DFT results

Compound	Space group	Case	Theory	Remark	Result	observed
BaPdInAl2	I4mm	-	PBEsol	-	C33 93.66 GPa; C44 35.58 GPa; direction-averaged ωp 4.749 eV; basal-plane Drude plasma energy ħω_p 5.022 eV; c-axis unscreened plasma energy 4.150 eV; ⟨ρλ⟩ (orientational average) 14.16 10⁻¹⁶ Ω m²	-
ZrPtSe2Te2	P3m1	-	r2SCAN+D3(BJ)	-	volume per atom 25.7 A^3/atom	-
rhombohedral BaTiO3	R3m	+0.8% biaxial strain in the (0001) plane	rigid-ion Morse (force field)	doubtful	volume per atom 13.0 A^3/atom	unstrained BaTiO3 (R3m): volume = 12.84 Å³/atom (diffraction)
ordered VW0.5Mo0.5	Fm-3m	external pressure of 6 GPa	LAK	-	electronic density of states near the Fermi level (within about 0.2 eV) 0.835 states/eV per atom; mean Fermi velocity ⟨vF⟩ 5.516 10⁵ m/s	-
BaCaPt2O6	Amm2	-	LDA	-	CBM effective mass 1.33 m_0	-
BaIrF6	R-3m	under biaxial strain of -1.5% in the (11-20) plane	v2-sregTM	-	highest spin magnetic moment among all atomic sites 0.731 μ_B	-
Sr2MgSbAs	Cmc21	-	LDA	doubtful: it includes the strain energy of another functional's geometry	ΔH_mix relative to Sr2MgSb2 (Cmc21) and Sr2MgAs2 (Cmc21) -3.749 meV atom⁻¹	-
MgScTi	I4mm	-	HSE06	-	volume per atom 21.2 A^3/atom	-
VSn2S3Se3	R3	under biaxial strain of -1.2% in the (0001) plane	r2SCAN+D3(BJ)	without LO-TO splitting	highest Γ-point phonon frequency 359 cm^-1	-
Mn6InGaC2	Fm-3m	[001] axis strained uniaxially by -2%	HISS	-	computed VBM–CBM gap 0.00 eV	-
SnPb4Se2Te3	R3m	-	PET-OMAD-S (machine-learned potential)	without LO-TO splitting	highest Γ-point phonon frequency 141 cm^-1	-
NaOsO3	R-3c	-	CHGNet 0.3.0 (machine-learned potential)	-	lowest optical-branch frequency at the BZ center (negative for an imaginary mode) 50.53 cm^-1	-
SrAg2Se2	P-3m1	-	evGW0@PBEsol	-	computed VBM–CBM gap 1.31 eV	-
Ni4Mg3In5	P-43m	-	PET-OMat-S (machine-learned potential)	-	bulk modulus K 66 GPa	-
AuAlS2	R-3m	-	PBEsol	-	E_f -0.75 eV/atom	-
Ca4PTe2Cl	I4/mmm	-	AK13	-	computed smallest direct gap 2.776 eV	-
MgCuZn2	Cmmm	-	PBEsol	doubtful: it relaxed to a cell whose proportions differ from the given one's by over 8%; without LO-TO splitting	highest Γ-point phonon frequency 300 cm^-1	-
ZrPt8	I4/mmm	-	HISS	-	volume per atom 15.4 A^3/atom	-
SrAlGaPo4	I222	-	PET-MAD-S 1.6+D3(BJ) (machine-learned potential)	-	Hill shear modulus 15.56 GPa; VRH Young's modulus 39.19 GPa; Poisson's ratio (Voigt–Reuss–Hill average) 0.259; aggregate compressional wave velocity VP 2.627 km/s; shear sound speed (polycrystalline) 1.498 km/s; elastic-constant Debye temperature TD 151.7 K	-
Ge2In2Te5	P-3m1	-	HISS	-	computed VBM–CBM gap 0.00 eV	-
BeZnTe2	R3m	under biaxial strain of +1.5% in the (0001) plane	LDA	-	volume per atom 24.6 A^3/atom	-
TiCo3B	Pm-3m	-	BEEF-vdW	-	bulk modulus K 210 GPa	-
RbO	Cmce	-	LDA	doubtful: it includes the strain energy of another functional's geometry	E_f -1.32 eV/atom	Rb2O2 (Immm): formation enthalpy = -472 kJ/mol (298 K)
Lu3FeSb	Pm-3m	-	HSE06	-	computed VBM–CBM gap 0.00 eV	-
Cu3SeS	R3	-	HSE06	-	electronic density of states near the Fermi level (within about 0.4 eV) 0.559 states/eV per atom; maximum zone-centre vibrational frequency of the computational cell 254.3 cm^-1; ΔH_mix relative to Cu3S2 (R32) and Cu3Se2 (R32) 5.934 meV atom⁻¹	-
HfAu2Mg	P4/mmm	-	r2SCAN-L	-	E_f -0.47 eV/atom	-
PdPtAgGa	I4/mmm	under biaxial strain of +2% in the (001) plane	HSE06	-	volume per atom 15.6 A^3/atom	-
ScZr4Zn	Cmmm	-	PBEsol	without LO-TO splitting	highest Γ-point phonon frequency 209 cm^-1	-
TiB3N4	Pm	-	GFN1-xTB (tight binding)	-	lowest optical-branch frequency at the BZ center (negative for an imaginary mode) 185.0 cm^-1	-
NaFeO3	R-3c	at the lattice parameters of NaRuO3	r2SCAN	doubtful: the cells may differ in a second way, such as a distortion that only some of them made, so their differences needn't come from the stated change; without LO-TO splitting	highest Γ-point phonon frequency 439 cm^-1	-
CsRb2KS2	P-4m2	[100] axis strained uniaxially by +2.4%	PBEsol	-	energy relative to the unstrained structure 1.187 meV atom⁻¹; applied uniaxial stress (σ > 0 for tension) 0.420 GPa	-
SrGe4O9	C2	-	PBEsol	-	Hill shear modulus 49.47 GPa; VRH Young's modulus 130.6 GPa; Poisson's ratio (Voigt–Reuss–Hill average) 0.320; aggregate compressional wave velocity VP 6.146 km/s; shear sound speed (polycrystalline) 3.164 km/s	-